Computed values

Within r2SCAN meta-GGA, Ni₂TmP₂ in I4/mmm, tetragonal is found to have an unscreened intraband plasma energy of 4.28 eV, an unscreened plasma energy (minimum over polarisation directions) of 4.07 eV, a lowest plasmon energy of 19.03 eV, a solar-weighted absorptance of an optically thick sample of 48 %, a visible light transmittance of a 10 nm film of 34 % and an energy width ΔE of the hyperbolic window of 0.00 eV. GaIrSc₂ in P4/mmm, tetragonal was studied in r2SCAN meta-GGA, where its color coordinate L* equals 78, its CIELAB red-green coordinate a* equals 0.00, its CIE 1976 b* coordinate equals 6 and its chroma in the CIE L*a*b* colour space equals 6. RePdCl₆ in C2/m, monoclinic was studied in r2SCAN+rVV10, where its energy above the ground-state hull equals 43 meV per atom, its cohesion energy equals 3.32 eV atom⁻¹, its mass per unit volume equals 4.42 g/cm^3 and its formation energy E_f calculated with spin–orbit coupling (SOC) equals -0.777 eV atom⁻¹. TiHf₃As₂P₂ in P3m1, trigonal was studied in r2SCAN meta-GGA, where its C11 equals 219 GPa, its C12 equals 91.7 GPa, its C13 equals 99.9 GPa, its C33 equals 253 GPa, its C44 equals 131 GPa and its C14 equals 4.3 GPa. RbLuGeSe3 in P21/m was studied in r2SCAN+rVV10, where its valence-band separation Ev1 − Ev2 equals 0.41 eV. SrScPt2 in P4/mmm was studied in r2SCAN meta-GGA, where its imaginary dielectric function ε2 (interband only) at 3 eV equals 8.7 and its imaginary dielectric function ε2 (interband only) at 5 eV equals 10. Within r2SCAN meta-GGA, AlNiMgLa in Amm2, orthorhombic is found to have a density of states at the Fermi level of 0.43 per eV per atom. InCuTi in Cmcm, orthorhombic was studied in r2SCAN meta-GGA, where its resistivity–mean free path product along the worst axis equals 39.0 ×10⁻¹⁶ Ω m². Within r2SCAN meta-GGA, IrRhInO₆ in P-31c, trigonal is found to have a Rh spin moment magnitude (with SOC) of 0.41 μ_B, an Ir spin moment magnitude (with SOC) of 0.78 μ_B, an O spin moment magnitude (with SOC) of 0.18 μ_B and a net spin magnetisation including spin-orbit coupling of 2.78 μB per formula unit. Within r2SCAN+U, CrNaK₂O₄ in I-4, tetragonal is found to have a linear pressure coefficient of Eg of 4.2 meV/GPa, a calculated change in band gap per unit volumetric strain of -0.16 eV, a calculated direct band gap deformation potential ∂Eg,dir/∂ln V of -0.55 eV, a logarithmic volume derivative of the magnetic moment of 0.12 and a bulk modulus of elasticity of 38.7 GPa. MnNiY₂O₆ in C2/m, monoclinic was studied in r2SCAN+U, where its electron effective mass mn* (density of states) equals 1.9 m0, its effective density of states for electrons at T = 300 K equals 6.5e+19 cm⁻³, its energy offset of the next same-spin conduction band equals 0.92 eV, its energy of the opposite-spin conduction band minimum above the CBM equals 0.76 eV, its effective mass (holes) equals 0.89 m0 and its hole DOS effective mass equals 0.91 m0. Ag2CdSiS4 in Pmn21 was studied in GW (G0W0@r2SCAN), where its calculated band gap equals 2.4 eV. Experimentally, it has a band gap of 2.56 eV (powder, diffuse reflectance).